BN in P-6m2 by GW (G₀W₀@PBEsol) -> computed lowest direct bandgap 6.129 eV [observed: BN (hexagonal layered, P63/mmc): smallest direct gap 6.36 eV (film, 300 K, photocurrent excitation spectroscopy)]
ScCu2GaO4 in P-3m1, -1.6% [0001] uniaxial strain by GW (G₀W₀@PBE) -> computed lowest direct bandgap 2.865 eV
TlI, free-standing 2D crystal, +3% in-plane biaxial strain by SCAN -> computed lowest direct bandgap 3.190 eV
InCl3, free-standing 2D crystal by r2SCANh -> computed lowest direct bandgap 5.193 eV
HfZr2TiO8 in I-4, +3% biaxial strain in the (001) plane by DFT (r2SCAN) -> computed lowest direct bandgap 3.696 eV
YNbO4 in Cmmm by DFT (r2SCAN) -> computed lowest direct bandgap 2.882 eV [observed: YNbO4 (monoclinic fergusonite, C2/c): band gap 4.55 eV (powder, UV-vis diffuse reflectance)]
GeSi2O6 in C222 by DFT (r2SCAN) -> computed lowest direct bandgap 4.965 eV
ordered Zr0.25Ti0.75O2 in C222, uniaxial ε_[010] = +1.5%, ε⊥ = 0 by r2SCANh -> computed lowest direct bandgap 3.486 eV